Compound, Space group, System, Theory, Remark, Atomic volume [A^3/atom], measured
CdPbTe2O6, Pm, -, PBEsol, -, 16, -
Hf4CP4, I4/mmm, -, PET-OMat-S (machine-learned potential), -, 24, -
SrMgHfZrO6, Pmm2, at 2 GPa, PBEsol, -, 14, -
Cs4SnTeS3, Cm, Cm order with 50% unlike pairs, PBEsol, -, 40, -
MnFe3, C2/m, -, MACE-MPA-0 (machine-learned potential), doubtful, 11, -
Mg3SiO5, R3m, -, PBE, -, 11, -
CdPbSe2, P4mm, -, r2SCAN+rVV10, -, 28, -
epsilon-TaN, P-62m, (0001) plane strained biaxially by +3%, PBEsol, -, 12, unstrained TaN (P-62m): volume 11.34 Å³/atom (diffraction)
SnZnSi2O6, C2/c, +2.25% biaxial strain in the (100) plane, PBEsol, -, 14, -
Rb4NCl, C2/m, -1.2% biaxial strain in the (001) plane, LDA, -, 39, -
WTi3Si4, Pm, at 2.5 GPa, PBE, -, 14, -
SnO2, C2221, -, r²SCAN, -, 23, SnO2 (P42/mnm): volume 11.91 Å³/atom (diffraction)
SnCoCuAu, P3m1, -, LDA, -, 16, -
Rb3CrF7, P4/mbm, -, PBE+U, -, 19, volume 17.53 Å³/atom (diffraction)
MgSiSb2, P4/mmm, -, MACE-MPA-0 (machine-learned potential), doubtful: it relaxed to a cell whose proportions differ from the given one's by over 8%, 23, -
GaNaO2, R-3m, -, PET-OMat-S (machine-learned potential), -, 11, GaNaO2 (Pna21): volume 13.12 Å³/atom (diffraction)
Sr2Zr2P3Cl3, Amm2, -, PET-OMat-S (machine-learned potential), -, 25, -
TiFe2BaO6, R3, -, MACE-MPA-0 (machine-learned potential), -, 12, -
WTiGe2, Pmm2, -, PBE, -, 16, -
NiPdRu6Si4, Pm, (001) plane strained biaxially by -2.25%, PBE, -, 13, -
PbSi4C5, P3m1, -, PET-OMAD-S (machine-learned potential), -, 12, -
ZnMnAs, P4/nmm, -, PBEsol, -, 16, -
NbMnO2S2, Pm, at 8 GPa, PBEsol, -, 13, -
Ga2S3, R-3c, (0001) plane strained biaxially by +3.6%, PBE, -, 20, "unstrained Ga2S3 (Cc): volume 21.34 Å³/atom (294 K, diffraction)"